ReO3F in No. 13 by r²SCAN+rVV10 shifted to the HSE06 gap => long-wavelength refractive index 2.07, high-frequency relative permittivity 4.28, refractive index at a wavelength of 589 nm 2.14, birefringence in the long-wavelength limit 0.062, birefringence at a wavelength of 589 nm 0.062, Abbe number Vd 22
Sc-Zn-Al compound Sc3Zn2Al in No. 65 by r2SCAN => ρλ along the worst axis 19.6 ×10⁻¹⁶ Ω m²
BaIn2Ge2 (barium indium germanide) in No. 62 by r2SCAN => mean Ba Bader volume 30.0 Å³, mean In Bader volume 25.7 Å³, mean Ge Bader volume 30.4 Å³
Rh3Bi2Se2 (rhodium bismuth selenide) in No. 12 by r2SCAN => stiffness coefficient c46 -3.1 GPa
Ba in Fm-3m by r2SCAN => volume 67 Å3/atom [expt.: Ba (Im-3m): volume 62.50 Å³/atom (5 K, diffraction)]
Ba3CaRe2O9 in P-3m1 by r2SCAN => Re–O nearest-neighbor distance 1.91 Å, Ca–O nearest-neighbor distance 2.26 Å, Ba–O nearest-neighbor distance 2.87 Å
Ca3Ni7Al2 in R-3m by r2SCAN => volume 15 Å3/atom
Ru2Y2Si2B in No. 12 by r2SCAN => mean Y Bader volume 15.2 Å³, mean Ru Bader volume 21.1 Å³, mean Si Bader volume 18.0 Å³, mean B Bader volume 12.1 Å³
PtY6As2S3 in No. 12 by r2SCAN => absorption cross section per unit volume of a small sphere in water from 400 to 700 nm 18 μm²/μm³, absorption cross section per unit volume of a small sphere in water from 700 to 1350 nm 14 μm²/μm³
NpTlH2Cl8 in No. 2 by r²SCAN+rVV10 shifted to the HSE06 gap => theoretical absorption onset relative to the band gap 0.18 eV, photon energy at which the direct absorption coefficient reaches 10 μm⁻¹ 3.58 eV, absorption coefficient at 589 nm from direct transitions 0.00 per μm, photovoltaic efficiency limit of a 0.5 μm film from direct optical transitions 3.4 %
Y4SiCBi in No. 63 by r2SCAN => electric field gradient Vzz at Si -2.14 ×10²¹ V/m², quadrupole asymmetry parameter for silicon 0.03, electric field gradient Vzz at C 0.89 ×10²¹ V/m², quadrupole asymmetry parameter for carbon 0.05, electric field gradient Vzz at Bi -21.8 ×10²¹ V/m², quadrupole asymmetry parameter for bismuth 0.18
Y4SnPSe2 in P2/m by r²SCAN+rVV10 => theoretical band gap 0.0 eV
C10H7Br3N2O in P-1 by r²SCAN+rVV10 => electric field gradient Vzz at O 23.2 ×10²¹ V/m², quadrupole asymmetry parameter for oxygen 0.83, O NQCC (absolute value) 14.4 MHz, position of the highest-frequency peak in the oxygen NQR spectrum 3.90 MHz
RhYBN in No. 129 by r2SCAN => perceptual lightness L* 71, colour parameter a* -3, CIE b* 11, CIE 1976 a,b chroma 11
Sn3As2Te2S4 in No. 166 by r²SCAN+rVV10 => conduction-band effective mass 0.20 m₀
Co2SrAsN in No. 63 by r2SCAN => mean Sr Bader volume 15.7 Å³, mean Co Bader volume 12.4 Å³, mean As Bader volume 20.3 Å³, mean N Bader volume 13.1 Å³
K3Pr2AcS6 (potassium praseodymium actinium sulfide) in No. 12 by r²SCAN+rVV10 => energy offset between the first and second valence bands 0.00 eV
ZnMnTiP3O12 in No. 9 by r²SCAN+U => valence-band effective DOS at room temperature 8.2e+19 cm^-3, energy separation to the next valence band of the same spin 0.25 eV, ΔE to VB top of opposite spin 1.01 eV
CaLa3Zn3 in Cmmm by r2SCAN => interband imaginary permittivity ε″ at 3 eV 7.0, interband imaginary permittivity ε″ at 5 eV 4.8
Ga2SiSe in No. 122 by r²SCAN shifted to the HSE06 gap => theoretical absorption onset relative to the band gap 0.15 eV, photon energy at which the direct absorption coefficient reaches 10 μm⁻¹ 2.49 eV, absorption coefficient at 589 nm from direct transitions 2.6 per μm, photovoltaic efficiency limit of a 0.5 μm film from direct optical transitions 22.2 %
TlCeIn2Cl6 (thallium cerium indium chloride) in No. 146 by r²SCAN+U => fully spin-polarised energy range at the top of the valence band 0.72 eV, energy of the other spin channel's band edge above the conduction band minimum 0.78 eV
Ba3Sb2P in No. 189 by r²SCAN+rVV10 => energy offset between the first and second valence bands 0.00 eV
Ti4ZnAlO2 (titanium zinc aluminum oxide) in No. 187 by r2SCAN => width of the hyperbolic region 0.00 eV, average interband contribution to Im(ε) in the 800–2500 nm range 38
Ba-Ir-Pd-Ga compound Ba2IrPdGa6 in No. 166 by r2SCAN => plasma frequency ωp 2.56 eV, root-mean-square Fermi velocity 3.44 ×10⁵ m/s, ρ0λ product 28.1 ×10⁻¹⁶ Ω m², minimum plasma frequency 2.49 eV, max. plasma freq. 2.59 eV, resistivity–mean free path product along the best axis 27.1 ×10⁻¹⁶ Ω m²